Calculated properties

DFT (PBEsol) gives wurtzite indium arsenide (remark: doubtful) an elastic constant C44 of 20.85 GPa, a Voigt-Reuss-Hill Poisson ratio ν_VRH of 0.309, a calculated Vickers hardness (empirical relation) of 3.694 GPa, a polycrystalline longitudinal sound velocity of 3.984 km/s, a transverse wave speed cT in a polycrystalline solid of 2.092 km/s and a θD^el of 228.9 K. In the lab, InAs (F-43m) shows a Poisson's ratio of 0.282 (isotropic average of measured elastic constants), a longitudinal speed of sound of 4.28 km/s and a transverse speed of sound of 2.35 km/s. In the lab, InAs (sphalerite, F-43m) shows a microindentation hardness of 330 kgf/mm² and a Debye temperature of 249 K (0 K).
SevenNet-0 (machine-learned potential) gives 2H-SiGe an elastic constant C44 of 30.22 GPa.
PET-MAD-S 1.6 (machine-learned potential) predicts that Hf2Si3C5 [R3m] has an elastic constant C44 of 36.39 GPa, a Voigt-Reuss-Hill Poisson ratio ν_VRH of 0.311, a polycrystalline longitudinal sound velocity of 6.409 km/s, a transverse wave speed cT in a polycrystalline solid of 3.353 km/s and a θD^el of 480.9 K.
PET-MAD-S 1.6+D3(BJ) (machine-learned potential) predicts that tetragonal InAl2P3 [I-4m2] has an elastic constant C44 of 53.55 GPa.
DFT (PBEsol) predicts that trigonal CdHgTe2 [P3m1] (remark: doubtful) has an elastic constant C44 of 10.56 GPa, a Voigt-Reuss-Hill Poisson ratio ν_VRH of 0.364, a polycrystalline longitudinal sound velocity of 2.909 km/s, a transverse wave speed cT in a polycrystalline solid of 1.346 km/s and a θD^el of 138.7 K.
PET-OMat-S (machine-learned potential) predicts that tetragonal ZrMnC [I-4m2] has an elastic constant C44 of 53.38 GPa.
PET-OMat-S (machine-learned potential) gives ZrTaN2 [P-3m1] an elastic constant C44 of 147.4 GPa.
MACE-MPA-0 (machine-learned potential) gives Cd4HgTe5 [I-4] an elastic constant C44 of 18.11 GPa.
PET-MAD-S 1.6 (machine-learned potential) gives trigonal Sc5AlN6 [P31m] an elastic constant C44 of 140.8 GPa, a Voigt-Reuss-Hill Poisson ratio ν_VRH of 0.303, a polycrystalline longitudinal sound velocity of 8.328 km/s, a transverse wave speed cT in a polycrystalline solid of 4.425 km/s and a θD^el of 629.5 K.
SevenNet-l3i5 (machine-learned potential) predicts that CSi11 [P3m1] has an elastic constant C44 of 46.55 GPa, a Voigt-Reuss-Hill Poisson ratio ν_VRH of 0.287, a calculated Vickers hardness (empirical relation) of 7.027 GPa, a polycrystalline longitudinal sound velocity of 8.128 km/s, a transverse wave speed cT in a polycrystalline solid of 4.440 km/s and a θD^el of 554.3 K.
DFT (PBE) gives trigonal Ga2AlP2Sb [P3m1] an elastic constant C44 of 34.33 GPa, a Voigt-Reuss-Hill Poisson ratio ν_VRH of 0.262, a polycrystalline longitudinal sound velocity of 5.237 km/s, a transverse wave speed cT in a polycrystalline solid of 2.976 km/s and a θD^el of 343.0 K.
PET-OMAD-S (machine-learned potential) gives HfSiC2 [R3m] an elastic constant C44 of 21.19 GPa and a Voigt-Reuss-Hill Poisson ratio ν_VRH of 0.353.
PET-OMat-S (machine-learned potential) predicts that tetragonal InGa2Sb3 [I-4m2] has an elastic constant C44 of 30.15 GPa, a Voigt-Reuss-Hill Poisson ratio ν_VRH of 0.263, a calculated Vickers hardness (empirical relation) of 3.399 GPa, a polycrystalline longitudinal sound velocity of 3.623 km/s, a transverse wave speed cT in a polycrystalline solid of 2.054 km/s and a θD^el of 213.9 K.
PET-MAD-S 1.6 (machine-learned potential) predicts that β-Sn3N4 [P63/m] has an elastic constant C44 of 31.31 GPa.
PET-OMat-S (machine-learned potential) gives HfVCSi [R3m] an elastic constant C44 of 38.36 GPa, a Voigt-Reuss-Hill Poisson ratio ν_VRH of 0.352, a polycrystalline longitudinal sound velocity of 5.333 km/s, a transverse wave speed cT in a polycrystalline solid of 2.546 km/s and a θD^el of 356.9 K.
SevenNet-0 (machine-learned potential) gives Na3ClI2 [P-3m1] an elastic constant C44 of 9.84 GPa.
MACE-MPA-0 (machine-learned potential) predicts that hexagonal Ti2AlN3 [P6_3mc] has an elastic constant C44 of 65.83 GPa.
MACE-MPA-0 (machine-learned potential) gives tetragonal lutetium tantalate [I-4m2] (in the ScTaO4 lattice) an elastic constant C44 of 20.98 GPa, a Voigt-Reuss-Hill Poisson ratio ν_VRH of 0.401, a polycrystalline longitudinal sound velocity of 5.728 km/s, a transverse wave speed cT in a polycrystalline solid of 2.331 km/s and a θD^el of 329.9 K.
PET-OMat-S (machine-learned potential) gives tetragonal TiVMnNi [P4mm] an elastic constant C44 of 55.56 GPa, a Voigt-Reuss-Hill Poisson ratio ν_VRH of 0.357, a polycrystalline longitudinal sound velocity of 6.055 km/s, a transverse wave speed cT in a polycrystalline solid of 2.855 km/s and a θD^el of 410.1 K.
PET-OMat-S (machine-learned potential) gives tetragonal WO2Se [P4/mmm] an elastic constant C44 of 46.99 GPa.
SevenNet-0 (machine-learned potential) gives MgAg [P3m1] an elastic constant C44 of 19.38 GPa, a Voigt-Reuss-Hill Poisson ratio ν_VRH of 0.358, a polycrystalline longitudinal sound velocity of 3.738 km/s, a transverse wave speed cT in a polycrystalline solid of 1.757 km/s and a θD^el of 219.0 K.
GFN1-xTB (tight binding) gives rhombohedral bismuth(III) selenide an elastic constant C44 of 15.99 GPa and a Voigt-Reuss-Hill Poisson ratio ν_VRH of 0.330.
DFT (PBEsol) gives cubic vanadium nitride (in the TiN lattice) an elastic constant C44 of 119.8 GPa, a largest single-site spin moment (m_max) of 0.000 μB, a Voigt-Reuss-Hill Poisson ratio ν_VRH of 0.257, a polycrystalline longitudinal sound velocity of 8.281 km/s, a transverse wave speed cT in a polycrystalline solid of 4.736 km/s and a θD^el of 744.9 K. Measurements on VN (Fm-3m) find a Poisson's ratio of 0.256 (film, VRH average of measured elastic constants). Measurements on VN (cubic, Fm-3m) find a C44 of 132 GPa (epitaxial single-crystal film on MgO(001), 2.6 um thick, SAW velocity directional variation). Measurements on unstrained VN (NaCl type, Fm-3m) find a Debye temperature of 527 K (298 K, diffraction, X-ray Debye-Waller factors).
SevenNet-0 (machine-learned potential) predicts that RuCoPtIr [P4mm] has an elastic constant C44 of 33.84 GPa, a Voigt-Reuss-Hill Poisson ratio ν_VRH of 0.378, a polycrystalline longitudinal sound velocity of 3.698 km/s, a transverse wave speed cT in a polycrystalline solid of 1.640 km/s and a θD^el of 227.5 K.
PET-MAD-S 1.6 (machine-learned potential) predicts that tetragonal Pb2GaVO6 [P4/mmm] has an elastic constant C44 of 106.9 GPa.
GFN1-xTB (tight binding) predicts that tetragonal ZnGa6SiN8 [P-42m] has an elastic constant C44 of 59.61 GPa.
MACE-MPA-0 (machine-learned potential) gives tetragonal LiCa2InO4 [P4/mmm] an elastic constant C44 of 4.05 GPa.
MACE-MPA-0 (machine-learned potential) predicts that rhombohedral Zn5S3SeTe [R3m] has an elastic constant C44 of 20.10 GPa, a Voigt-Reuss-Hill Poisson ratio ν_VRH of 0.313, a polycrystalline longitudinal sound velocity of 4.401 km/s, a transverse wave speed cT in a polycrystalline solid of 2.295 km/s and a θD^el of 270.2 K.
MACE-MPA-0 (machine-learned potential) gives hexagonal ThHg2 [P6_3/mmc] (remark: doubtful: it relaxed to a cell whose proportions differ from the given one's by over 8%) an elastic constant C44 of 36.22 GPa, a Voigt-Reuss-Hill Poisson ratio ν_VRH of 0.323, a polycrystalline longitudinal sound velocity of 2.924 km/s, a transverse wave speed cT in a polycrystalline solid of 1.496 km/s and a θD^el of 169.1 K.
DFT (PBEsol) predicts that alpha-cesium lead bromide has an elastic constant C44 of 4.05 GPa, a Voigt-Reuss-Hill Poisson ratio ν_VRH of 0.321, a polycrystalline longitudinal sound velocity of 2.631 km/s, a transverse wave speed cT in a polycrystalline solid of 1.351 km/s and a θD^el of 131.3 K. Experiment gives it a C44 of 2.45 GPa (at 420 K, by inelastic neutron scattering, on a single crystal).
SevenNet-0 (machine-learned potential) predicts that trigonal In2AlP2As [P3m1] has an elastic constant C44 of 17.41 GPa, a Voigt-Reuss-Hill Poisson ratio ν_VRH of 0.322, a calculated Vickers hardness (empirical relation) of 3.340 GPa, a polycrystalline longitudinal sound velocity of 4.433 km/s, a transverse wave speed cT in a polycrystalline solid of 2.274 km/s and a θD^el of 257.8 K.
DFT (PBE) gives cubic Hf3CrN4 [Pm-3m] (in the Hf3TiN4 lattice) an elastic constant C44 of 130.9 GPa, a largest single-site spin moment (m_max) of 2.772 μB, a Voigt-Reuss-Hill Poisson ratio ν_VRH of 0.239, a polycrystalline longitudinal sound velocity of 6.262 km/s, a transverse wave speed cT in a polycrystalline solid of 3.666 km/s and a θD^el of 539.5 K.